compound  symmetry  case  method  remark  result  measured
D019 Ti₃Ga  -  -  r2SCAN  -  volume 16 A^3/atom  volume 16.54 Å³/atom (diffraction)
SnSbTe  P-3m1  -  r2SCAN+rVV10  -  volumetric mass density 6.71 g/cm³; atomization energy per atom 2.89 eV atom⁻¹; DOS at the Fermi level 0.117 per eV per atom  -
SnNbS₂  P6₃/mmc  -  r2SCAN, for the best-conducting or the mean polarisation  -  lowest plasmon energy ħω_p (highest-conductivity or averaged polarization) 3.99 eV  -
Sc₄Ge₂C  I4/mmm  -  r2SCAN with spin-orbit coupling  -  E_inv (r2SCAN, negative for inverted bands) -1.22 eV  -
Lu2(CN2)3  C2/m  -  r2SCAN  -  static dielectric constant κ 8  -
SrHfO₃  P4/mbm  -  r2SCAN  -  volumetric mass density 7.61 g/cm³; energy relative to competing phases 13 meV atom⁻¹; atomization energy per atom 6.97 eV atom⁻¹  SrHfO3 (orthorhombic perovskite, Pnma): density 7.6 g/cm³
Rb₂AgNbTe₄  Fddd  -  r2SCAN+rVV10  -  volumetric mass density 4.90 g/cm³; energy relative to competing phases -11 meV atom⁻¹; atomization energy per atom 3.47 eV atom⁻¹  -
CaGeO₃  R-3c  -  r2SCAN  without LO-TO splitting  highest Γ-point phonon frequency 819 cm-1  -
La₅Cu₄P₄O₄Cl₂  I4/mmm  -  r2SCAN  -  volume 18 A^3/atom  -
NaIrS₂  Fd-3m  start: r²SCAN  G₀W₀@r2SCAN  -  smallest direct quasiparticle gap from G0W0 on top of r2SCAN 2.28 eV; direct QP gap minus fundamental QP gap (G_0W_0 from r2SCAN) 0.03 eV  -
CeRhIn  P-62m  -  PBEsol  -  volumetric mass density 9.37 g/cm³; DOS at the Fermi level 1.49 per eV per atom  -
Hg₃OI  C2/m  -  r2SCAN+rVV10  -  total magnetic moment per atom 0.0 μB per atom  -
CsCl-type ScAl  -  -  r2SCAN+rVV10  -  computed energy band gap 0.0 eV  -
Ge₃(BO₃)₄  I-43d  -  r2SCAN  -  total magnetic moment per atom 0.0 μB per atom  -
ScZr₂C₃  P-3m1  -  PBEsol  -  direction-averaged CLTE (PBEsol, full QHA, T = 300 K) 6.4 ppm/K; PBEsol percentage of the other modes' thermal expansion cancelled at 300 K by phonons that stiffen on expansion 0.0 %  -
Na2CO3  C2/m  -  HSE06+D3  -  volume 11 A^3/atom  volume 11.56 Å³/atom (295 K, diffraction)
Na2LaYO4  I-4m2  temperature: 300  Boltzmann equation in PET-MAD (on a structure that the potential relaxed and DFT didn't)  -  MFP below which phonons contribute 50% of κ_lat at 300 K (ML potential, BTE) 26.4 nm  -
Tl2CdSnTe4  I-42m  temperature: 300  PET-OMAD, anharmonic (SCPH), static frequency at 300 K (on a structure that the potential relaxed and DFT didn't)  -  static frequency of the lowest Γ-point optical phonon at 300 K from SCPH with a machine-learned potential 26 cm-1  -
Ba2LuBiO6  Fm-3m  -  r2SCAN  -  electronic dielectric constant 4.57; lowest optical phonon frequency at Γ -86 cm-1; highest optical phonon frequency for q → 0 including the nonanalytic term 706 cm-1  -
RbPt₂B₂  C2/m  -  r2SCAN  -  total magnetic moment per atom 0.0 μB per atom  -
Sr2Ca3Ge3  Fmmm  -  r2SCAN  -  volume 30 A^3/atom  -
Cu₃Al₃Ge₈Se₁₄  C2  -  r2SCAN  -  highest hole effective mass in any crystal direction 1.68 m_0; energy separation between the highest and second-highest valence bands at the VBM k-point 0.17 eV; minimum energy separation to the next conduction band for states near the CBM 0.00 eV; smallest energy separation to the next band among states near the valence band maximum 0.06 eV; energy of the lowest opposite-spin conduction state above the conduction band minimum 0.00 eV; absolute VBM offset between spin channels 0.00 eV  -
K₃Pd₄Ag₁₁  P6/mmm  -  r2SCAN  -  volume 21 A^3/atom  -
CaZnTi₂O₆  P4₂/nmc  -  r2SCAN  -  total magnetic moment per atom 0.0 μB per atom  -
Mg(BF₄)F  C2/c  -  HSE06, on the structure from r2SCAN+rVV10  -  optical dielectric constant ε∞ calculated with HSE06 1.81  -
ScPO4  Cmcm  -  r2SCAN  -  static dielectric constant κ 11  -
rhombohedral AgSbTe₂  -  -  HSE06+D3  -  computed energy band gap 0.0 eV  AgSbTe2 (alloy, Fm-3m): band gap 0.3 eV (optical reflectance)
Li(NH₃)I  Cmc2₁  -  vdW-DF-cx  -  total magnetic moment per atom 0.0 μB per atom  -
Ca₂MnZnSb₂F₂  P-4m2  element: Mn  r2SCAN+U+V  -  average linear-response Hubbard U (r2SCAN) 4.65 eV; metal–ligand ⟨V⟩ (LR, r2SCAN) 0.11 eV  -
Rb₄Sr₂Sb₂O  I4/mmm  -  r2SCAN, of the electrons alone, at long wavelengths  -  linear birefringence 0.220; index of refraction (n) 2.485  -
PtI2  Pnnm  temperature: 300, doping: 18  r2SCAN's bands with HSE06's correction to the gap (without spin-orbit coupling)  -  computed signed gap of the bands employed (below zero for overlapping bands) 2.01 eV  -
Li₂GaAlO₄  P2/m  -  r2SCAN  -  me* 0.50 m_0  -